Simulation summary

Fe5Co3PtNi (P4mm), -1.5% uniaxial strain along [110]
functional: MS2
remark: doubtful: it relaxed to a cell whose proportions differ from the given one's by over 8%
net magnetic moment μ: 2.11 μ_B/atom

In6P3AsSb2 (P3m1), +2% uniaxial strain along [0001]
functional: PBEsol
mean atomic volume: 29.1 Å³ per atom

CdMoF6 (R-3), on the lattice of MgMoF6
functional: HSE06
net magnetic moment μ: 0.25 μ_B/atom

monoclinic C₂₂H₁₆N₂ (P2₁/c), 1 GPa
functional: PET-OMAD-S+D3(BJ) (machine-learned potential)
mean atomic volume: 8.8 Å³ per atom
measured: C22H16N2 (P21/c) at ambient pressure: volume = 10.29 Å³/atom (120 K, diffraction)

AgZn2GaSe4 (I-42m)
functional: r²SCAN
formation enthalpy: -0.68 eV/atom

orthorhombic C6 Ru1 Si4 Zr1 (Pmm2)
functional: PBEsol
ρ_calc: 4.552 g cm⁻³
average nearest-neighbor distance ⟨dNN⟩: 1.913 angstrom
lattice parameter a: 3.131 angstrom
b: 3.183 angstrom
unit-cell edge length c: 13.79 angstrom
avg. NN distance at the Ru site (4 neighbors): 1.950 angstrom

monoclinic S6 Ti1 V1 Zr1 (Cm)
functional: HSE06+D3(BJ)
remark: doubtful
computed E_gap: 0.26 eV

tetragonal Co1 Ge1 La1 (P4/nmm), -2.25% equibiaxial strain in (001)
functional: r²SCAN
remark: doubtful: it relaxed to a cell whose proportions differ from the given one's by over 8%
net magnetic moment μ: 0.29 μ_B/atom

rhombohedral Ag1 Al1 F6 (R-3), -1% [0001] uniaxial strain
functional: PET-OMAD-S (machine-learned potential)
mean atomic volume: 12.1 Å³ per atom

monoclinic Co2 Ge1 Si1 Ta2 (Pm)
functional: PBEsol
DOS within ~0.2 eV of EF: 0.756 states/eV per atom

tetragonal As1 Ca2 Cs2 Sb1 (P4mm)
functional: r²SCAN
formation enthalpy: -1.03 eV/atom

orthorhombic Cu2 Lu2 Pb1 Se6 Sr1 (Amm2)
functional: AM05
mean atomic volume: 22.9 Å³ per atom

tetragonal In1 Pd6 V1 (P4/mmm)
functional: MACE-MPA-0 (machine-learned potential)
mean atomic volume: 15.7 Å³ per atom

rhombohedral Ba2 Cl1 N1 (R-3m)
functional: PET-OMat-S (machine-learned potential)
mean atomic volume: 28.7 Å³ per atom

monoclinic I2 Pd1 Te1 (P2₁/m), +0.75% [100]/[010] shear strain
functional: r2SCAN+D3(BJ)
remark: doubtful: this method may have relaxed the cell to another structure than the given one
average nearest-neighbor distance ⟨dNN⟩: 2.784 angstrom
shortest Pd–neighbor distance in the first coordination shell: 2.608 angstrom
longest Pd–neighbour distance in the first coordination sphere: 2.853 angstrom

tetragonal Co4 Ge6 Hf1 (I-42m)
functional: r²SCAN
lattice parameter a: 6.138 angstrom
unit-cell edge length c: 8.524 angstrom
ρ_calc: 8.791 g cm⁻³
average nearest-neighbor distance ⟨dNN⟩: 2.339 angstrom

orthorhombic In1 V3 (Cmcm)
functional: PBEsol
remark: without LO-TO splitting
highest phonon wavenumber at q = 0 (without LO–TO splitting): 301 cm⁻¹

rhombohedral Bi1 Se3 Si1 (R-3)
functional: evGW@r2SCAN
computed E_gap: 1.75 eV

trigonal diiron silicide (Fe₂Si) (P-3m1), +1% equibiaxial strain in (0001)
functional: PBEsol
DOS within ~0.2 eV of EF: 0.592 states/eV per atom
spin polarization near EF: 49.92 %
highest spin moment of any atom: 2.533 μB
MCA energy (positive for easy-axis anisotropy): -0.047 meV atom⁻¹
magnetocrystalline anisotropy constant K (K > 0 for an easy axis): -0.710 MJ/m³
mL (most magnetic element): 0.014 μB

ScNbO4 (Cmmm)
functional: PBEsol
formation enthalpy: -3.14 eV/atom

trigonal As1 Ga6 N1 P4 (P3m1)
functional: GFN1-xTB (tight binding)
C44: 29.00 GPa
VRH Poisson's ratio: 0.285
empirically estimated Vickers hardness: 5.228 GPa
polycrystalline P-wave velocity: 5.288 km s⁻¹
S-wave velocity of the polycrystalline material: 2.901 km s⁻¹
elastic-constant Debye temperature TD: 347.7 K

hexagonal Sn1 Ti2 (P6₃/mmc)
functional: PET-MAD-S 1.6 (machine-learned potential)
mean atomic volume: 18.1 Å³ per atom
measured: volume = 17.81 Å³/atom (diffraction)

rhombohedral As1 Br1 C1 (R3m)
functional: LDA
hole effective mass (harmonic mean over directions): 0.697 m0

tetragonal Al3 Ba2 In5 (P-4m2), +0.75% equibiaxial strain in (001)
functional: MACE-MPA-0 (machine-learned potential)
elastic strain energy: 0.500 meV atom⁻¹
mean in-plane stress σ∥ (positive = tensile): 0.369 GPa

IrPtNi2Al4 (I4mm)
functional: AM05
DOS within ~0.2 eV of EF: 0.451 states/eV per atom

Co (Fm-3m), spins parallel
functional: GW (G₀W₀@PBEsol)
computed E_gap: 0.00 eV
measured: Co (A1, Fm-3m): band gap = 0 eV (metallic, no gap)

monoclinic Se6 Sn1 Ti2 (C2/m)
functional: rev-vdW-DF2
formation enthalpy: -0.83 eV/atom

zircon-type ytterbium orthoarsenate, under uniaxial strain of +3% in the [001] direction, other dimensions fixed
functional: r²SCAN
remark: 4f levels left out
elastic strain energy: 11.11 meV atom⁻¹
uniaxial stress σ (positive in tension): 9.497 GPa

Ag2CuAu9 (C2/m), -0.75% biaxial strain in the (100) plane
functional: HSE06
mean atomic volume: 17.0 Å³ per atom

orthorhombic bromine(V) fluoride (BrF₅) (Cmc2₁)
functional: HSE06+D3
computed lowest direct bandgap: 5.666 eV

CsCl-type rhodium aluminide, -1% equibiaxial strain in (110)
functional: HSE06
computed E_gap: 0.00 eV

monoclinic Ca2 Cd1 Mg1 P4 Sr2 (Cm), -1% [100] uniaxial strain
functional: Hartree-Fock
computed lowest direct bandgap: 7.508 eV